an optimally tuned hybrid (PBE-based, with a spin-orbit correction) predicts that orthorhombic SnZrS3 (Pnma) has a theoretical direct–fundamental bandgap difference (optimally tuned hybrid functional) of 0.00 eV.
r2SCAN meta-GGA predicts that a (112)-oriented tetragonal LiBe4H21B4 surface (I4) has an E_surf of 0.0 J/m^2.
r2SCAN+U gives monoclinic FeLi2F4 (C2/m) a volumetric mass density of 3.24 g cm⁻³ and an E_compound − E_competing phases of 106 meV per atom.
r2SCAN+rVV10 gives monoclinic Ir2RuO7 (Cc) a volumetric mass density of 9.47 g cm⁻³, an E_compound − E_competing phases of 30 meV per atom, a crystal binding energy relative to isolated atoms of 5.13 eV atom⁻¹ and a DOS at EF of 0.44 per eV per atom.
When Cu2O(SO4) (C2/m) is measured, the volume is 11.94 Å³/atom (diffraction). HSE06 hybrid DFT predicts that orthorhombic Cu2O(SO4) (copper oxysulfate) (Fddd) has an average volume per atom of 11 Å³ per atom.
r2SCAN meta-GGA predicts that Ba3MoOSe4 (P-1) has a volumetric mass density of 5.20 g cm⁻³, an E_compound − E_competing phases of 113 meV per atom and a crystal binding energy relative to isolated atoms of 4.71 eV atom⁻¹.
r2SCAN meta-GGA predicts that rhombohedral GaLaO2 (R-3m) has a volumetric mass density of 5.59 g cm⁻³, an E_compound − E_competing phases of 85 meV per atom, a crystal binding energy relative to isolated atoms of 5.81 eV atom⁻¹ and a DOS at EF of 0.09 per eV per atom.
r2SCAN+DMFT at 600 K with J = 0.2 eV, paramagnetic predicts that pyrochlore Mo2La2O7 (j: 0.2, double counting: following, bands: r2scan, kelvin: 600) has a paramagnetic DMFT band gap of 0.0 eV, a largest dynamically screened local magnetic moment along a single axis in the paramagnetic phase (DMFT) of 1.35 μB and a largest equal-time local moment along one axis in DMFT of 1.89 μB.
r2SCAN meta-GGA gives tetragonal GaMoSi2 (P4_2/mnm) an average volume per atom of 18 Å³ per atom.
r2SCAN meta-GGA predicts that rhombohedral MgGeO3 (magnesium metagermanate) (R-3c) has a net spin moment of 0.0 μ_B/atom.
r2SCAN meta-GGA gives monoclinic AlCu5Si (C2/m) a volumetric mass density of 7.23 g cm⁻³, a crystal binding energy relative to isolated atoms of 4.06 eV atom⁻¹ and a DOS at EF of 0.267 per eV per atom.
r2SCAN meta-GGA predicts that a (11-20)-oriented hexagonal ZrZnN2 surface (P6_3mc) has an E_surf of 1.6 J/m^2.
r2SCAN meta-GGA predicts that orthorhombic Mn2W5B6 (Amm2) has a theoretical bandgap of 0.0 eV.
r2SCAN meta-GGA gives L10-ordered GaMn an average volume per atom of 14 Å³ per atom.
r2SCAN+rVV10 gives triclinic Au10Se15S7O21 (P1) (NM calculation) an average volume per atom of 18 Å³ per atom.
r2SCAN meta-GGA gives monoclinic Cu5LaSi (P2_1/c) a theoretical bandgap of 0.0 eV.
r2SCAN meta-GGA gives monoclinic V3LaSb4 (Cm) a largest atomic magnetic moment of 1.91 μB, a magnetisation μ0M of 0.00 T and a modulus of the electron spin polarization P(EF) of 0.00 %.
r2SCAN meta-GGA predicts that rhombohedral Ca2K2NClF2 (R-3m) has an ε_elec from r2SCAN of 3.01.
r2SCAN meta-GGA predicts that tetragonal TcPb2O4 (P4_2/mbc) has a largest atomic magnetic moment of 1.67 μB, a magnetisation μ0M of 0.00 T and a min(E_non-FM) − EFM of -41 meV per magnetic atom.
r2SCAN+rVV10 gives monoclinic Bi5Ni2ScY2 (Pm) an average volume per atom of 26 Å³ per atom.
Experimentally, InVO4 (phase not stated) has a density of 4.61 g/cm³ (crystalline phase). r2SCAN meta-GGA gives tetragonal InVO4 (indium vanadate) (I4_1/amd) a volumetric mass density of 5.20 g cm⁻³, an E_compound − E_competing phases of 61 meV per atom and a crystal binding energy relative to isolated atoms of 5.29 eV atom⁻¹.
HSE06+D3 predicts that orthorhombic SbC2N2F5 (Cmcm) has an average volume per atom of 17 Å³ per atom.
r2SCAN meta-GGA gives tetragonal CaMgO2 (calcium magnesium oxide) (P4/n) a volumetric mass density of 3.33 g cm⁻³, an E_compound − E_competing phases of 117 meV per atom and a crystal binding energy relative to isolated atoms of 5.35 eV atom⁻¹.
r2SCAN meta-GGA gives trigonal AlGdO2 (P-3) (remark: the magnetic order is undecided) a largest atomic magnetic moment of 7.27 μB, a magnetisation μ0M of 0.60 T, a modulus of the electron spin polarization P(EF) of 32 % and a min(E_non-FM) − EFM of -2 meV per magnetic atom.